First-principles data

Formula; Space group; Theory; Cell volume per atom [A^3/atom]; observed
cobalt triphosphide skutterudite; -; PBE+D3; 13.9; volume 14.33 Å³/atom (diffraction)
Pd3Si; Pnma; PET-OMat (a learned potential that was trained on PBE), at its own relaxed structure and not DFT's; 14.9; -
low-temperature germanium disulfide; Fdd2; rVV10; 25.9; volume 24.82 Å³/atom (diffraction)
MnSiO3; P21/c; optB86b-vdW; 11.6; volume 11.39 Å³/atom (diffraction)
KSb; P21/c; DFT (PBE); 39.7; volume 37.95 Å³/atom (diffraction)
CsOs2O6; Fd-3m; rev-vdW-DF2; 14.7; -
CdEuGeS4; Ama2; PBE0; 24.6; -
Nb2Rb3AsSe11; Cc; hybrid DFT (HSE06); 30.9; volume 29.12 Å³/atom (diffraction)
YAB (YAl3(BO3)4); R32; PBE0; 9.0; volume 9.02 Å³/atom (diffraction)
CaAl4O7; C2/c; r2SCAN0; 12.2; volume 12.42 Å³/atom (295 K, diffraction)
monoclinic lanthanum dititanate; -; BEEF-vdW; 13.2; volume 12.65 Å³/atom (diffraction)
SmCsGeSe4; P212121; rev-vdW-DF2; 31.1; volume 31.04 Å³/atom (298 K, diffraction)